crystal; space group; case; functional; remark; result; measured
MoNi; -; (001)-oriented slab, about 11 Å thick ({001} on the underlying tetragonal axes), with W for the outermost Mo; r2SCAN; -; magnetic moment 0.4 μ_B/atom; -
CdGeBr2Cl4; -; atomically thin sheet; HSEsol; -; electron affinity (EA) 4.8 eV; -
SiO2; P1, No. 1; Ge substituting for Si (Ge_{Si}) (site 1 of 4), 1 in 8; PBEsol; -; "cell parameter a 4.954 angstrom; b-axis length 7.165 angstrom; c 7.085 angstrom; mean distance between the dopant and its 4 nearest neighbours 1.745 angstrom; volumetric strain based on volume per atom 1.128 %"; -
In4GaSb5; R3m; (11-20) surface, 4.6 Å film; PBEsol; -; specific surface energy 0.4 J m⁻²; -
TiO2; P6222, No. 180; Yb substituting for Ti (Yb_{Ti}), 1 in 9; PET-OMat-S (machine-learned potential); -; substitution energy E_sub 1.1 eV; -
Ti3Co3Ge2Si; P3, No. 143; neutral vacant Ge site (Va_{Ge}) (next to 6 Co and 3 Ti), 27-atom cell; PBEsol; -; "average outward displacement of the defect's nearest neighbors -0.216 angstrom; maximum host-atom displacement Δr_max 0.520 angstrom"; -
Ba2SrSn3O9; P-3m1, No. 164; -; MACE-MPA-0 (machine-learned potential); -; "G_H 83.12 GPa; aggregate Young's modulus Y (VRH) 206.8 GPa; maximum zone-centre vibrational frequency of the computational cell 710.3 cm-1; mixing enthalpy with respect to Pm-3m BaSnO3 and Pm-3m SrSnO3 1.737 meV/atom; ν (Hill average) 0.244; polycrystalline longitudinal sound velocity 6.083 km/s"; -
CuSnS2; P4mm, No. 99; atomically thin sheet, 1 layer; rev-vdW-DF2; doubtful; electron work function 5.4 eV; -
FeB-type HfSi; Pnma, No. 62; (010) slab, 3.8 Å film; PBEsol; -; "⟨d_NN⟩ 2.568 angstrom; height difference between the highest and lowest nuclei in the film 2.154 angstrom; separation of the closest pair of atoms 2.444 angstrom"; -
Nb2O5; Pbam, No. 55; Sn substituting for Nb (Sn_{Nb}), 1 in 8; r2SCAN; -; substitution energy E_sub 6.5 eV; -
GeSi4C; Cm, No. 8; -; LDA; -; average DOS within approximately ±0.2 eV of the Fermi level 0.071 states/eV per atom; -
Ge11Si; P3m1, No. 156; -; PBEsol; -; "cell parameter a 4.006 angstrom; c 19.61 angstrom"; -
orthorhombic SiSe2; Ibam, No. 72; neutral vacant Se site (Va_{Se}), 36-atom cell, Si-rich; r²SCAN+rVV10; doubtful: it includes the strain energy of another functional's geometry; E_form 1.6 eV; -
CdTiBrCl5; -; sheet; PBEsol; -; ionization potential (IP) 7.5 eV; -
W3S4Se2; Cm, No. 8; atomically thin sheet, 2 layers; r²SCAN+rVV10; doubtful; electron affinity (EA) 4.6 eV; -
Na2PS3; C2/m, No. 12; (110) slab, 5.6 Å film; PBEsol; -; electron affinity (EA) 2.1 eV; -
BAlSb2; R3m; Ge substituting for B, 1 in 7; WC; -; average DOS within approximately ±0.4 eV of the Fermi level 0.127 states/eV per atom; -
wurtzite GaSb; P63mc; (11-20) surface, 4.4 Å film; PBE; -; ionization potential (IP) 5.1 eV; GaSb (F-43m): ionisation energy = 4.76 eV
RuMo; R-3m; (11-20) surface, 8.3 Å film; PBE; -; average DOS within approximately ±0.2 eV of the Fermi level 1.072 states/eV per atom; -
ZnSiN2; P3m1, No. 156; (11-20) slab, 6.1 Å film; PBEsol; -; specific surface energy 1.2 J m⁻²; -
ScInO3; R3c, No. 161; (11-20) slab, 10.8 Å film; r2SCAN; -; electron affinity (EA) 4.2 eV; -
Bi2Sb2As2Se2Te7; -; P substituting for Se (P_{Se}) (6-fold site) in a sheet, 1 in 4; PBEsol; doubtful; electron work function 5.2 eV; -
Sr8Pt3Au5As8; Amm2; -; optB88-vdW; doubtful; average DOS within approximately ±0.4 eV of the Fermi level 0.238 states/eV per atom; -
Hf4Se3S5; Cm, No. 8; atomically thin sheet, 2 layers; PBE+D3(BJ); -; "⟨d_NN⟩ 2.572 angstrom; out-of-plane distance between the outermost atoms 9.213 angstrom; average layer-to-layer distance 5.942 angstrom"; -
MgCdTe2; P4/mmm, No. 123; Bi substituting for Cd (Bi_{Cd}), 1 in 8; TPSS; -; average DOS within approximately ±0.4 eV of the Fermi level 0.104 states/eV per atom; -
SnSSe; P63mc, No. 186; neutral vacant Se site (Va_{Se}), under +1.6% of biaxial strain in the (0001) plane (on the ordered crystal's own axes), 24-atom cell, from the pure elements; MACE-MPA-0+D3(BJ) (machine-learned potential); -; E_form 1.5 eV; -
W2Mo2S7Se; Cm, No. 8; -; r²SCAN+D3(BJ)-ATM; -; "theoretical largest energy gap near the Fermi level 0.902 eV; theoretical energy gap between occupied and unoccupied states 0.902 eV"; -
In2Sc3AlN6; Cm; -; RPBE; -; hole effective mass (harmonic mean over directions) 0.780 m_e; -
cubic BaZrO3; Pm-3m; -; PBE; -; V/N 15 Å³ per atom; volume = 14.73 Å³/atom (diffraction)
SnSi2CGe2; Imm2, No. 44; (010) slab, 3.9 Å film; PBE; -; specific surface energy 0.7 J m⁻²; -
eta-AuSn4; Ccce, No. 68; (001) slab, 13.1 Å film; optB88-vdW; doubtful: it includes the strain energy of another functional's geometry; specific surface energy 0.6 J m⁻²; -
α-Li3AlH6; -; Hg substituting for Al (Hg_{Al}) (site 2 of 2), 1 in 4; HSEsol; -; "theoretical largest energy gap near the Fermi level 2.595 eV; theoretical energy gap between occupied and unoccupied states 0.000 eV; net μ_spin per cell 0.995 μ_B; maximum site-projected spin moment 0.103 μ_B"; -